With GGA-PBEsol, we obtain for a (010)-oriented surface of monoclinic VTaO5 (P21/m) (t_film = 9.3 Å) an ionisation energy of 6.37 eV.
With LDA, we obtain for orthorhombic Al4WTi (Amm2) (remark: doubtful: it includes the strain energy of another functional's geometry) a formation energy from the elements of -0.21 eV atom⁻¹.
With PBEsol+D3(BJ), we obtain for cubic Ca4TeSe3 (Pm-3m) a formation energy from the elements of -2.07 eV atom⁻¹.
Calculations on rock-salt TiN (Fm-3m) with GGA-PBE yield a near-Fermi-level density of states (DOS, window half-width ≈ 0.2 eV) of 0.424 states/eV per atom and a mean Fermi velocity ⟨vF⟩ of 7.044 10⁵ m/s.
With GGA-PBE, we obtain for a neutral Hf vacancy (site 1 of 3) in Hf6AlSiC4 (P-6m2) (36-atom cell, from the pure elements) a formation enthalpy of 5.25 eV.
With PBE+D3(BJ), we obtain for an atomically thin sheet of rhombohedral ScCl3 (scandium chloride) (R-3) (4 monolayers) an ionisation energy of 8.05 eV.
Calculations on gudmundite (FeSbS) with PET-OMAD-S (machine-learned potential) yield an average volume per atom of 16.0 Å3/atom. Measurements on it find a volume of 16.59 Å³/atom (diffraction).
Calculations on rhombohedral PdPtSi4 (R-3m) with GGA-PBE yield a near-Fermi-level density of states (DOS, window half-width ≈ 0.2 eV) of 0.465 states/eV per atom.
With PET-OMat-S (machine-learned potential), we obtain for a (110)-oriented surface of beta1-ZnNi (t_film = 9.4 Å) a surface energy γ of 1.59 J m-2.
Calculations on WSSe (P3m1) with optB88-vdW yield a computed maximum gap around the Fermi energy of 0.421 eV and a computed occupied-unoccupied gap of 0.421 eV. Experiment gives WSSe (P3m1) an optical gap of 1.84 eV (film, 1 layer, photoluminescence band centre).
With r2SCAN+SOC, we obtain for neutral V_Ta (next to 1 C and 5 N) in monoclinic Nb3Ta3C2N4 (Cm) (36 atoms per supercell) a near-Fermi-level density of states (DOS, window half-width ≈ 0.4 eV) of 0.311 states/eV per atom.
With PBE+D3, we obtain for the (11-20) surface of Al2PAs (P3m1) (11.9 Å film) (remark: doubtful: it includes the strain energy of another functional's geometry) a surface energy γ of 0.91 J m-2.
With LDA, we obtain for trigonal MoTaN2 (P-3m1) an average volume per atom of 10.0 Å3/atom.
With r²SCAN, we obtain for a neutral C vacancy in rhombohedral graphite (C) (R-3m) (under -0.75% of biaxial strain in the (0001) plane, 32-atom cell) (remark: doubtful: the moment doesn't fit the electron count, so bands are partly filled on this k-mesh) a computed maximum gap around the Fermi energy of 0.358 eV and a computed occupied-unoccupied gap of 0.000 eV. Measurements on undoped C (diamond, Fd-3m) find a band gap of 5.6 eV (0 K).
Calculations on a (110)-oriented surface of tetragonal Zn3CuNi2 (P4/mmm) (t_film = 7.6 Å) with BLYP (remark: doubtful) yield a near-Fermi-level density of states (DOS, window half-width ≈ 0.2 eV) of 0.358 states/eV per atom.
Calculations on Ge substituting for Sb (5-fold site) in LaPd2Sb2 (P4/nmm) (12.5% Ge) with GGA-PBEsol yield a near-Fermi-level density of states (DOS, window half-width ≈ 0.4 eV) of 0.436 states/eV per atom.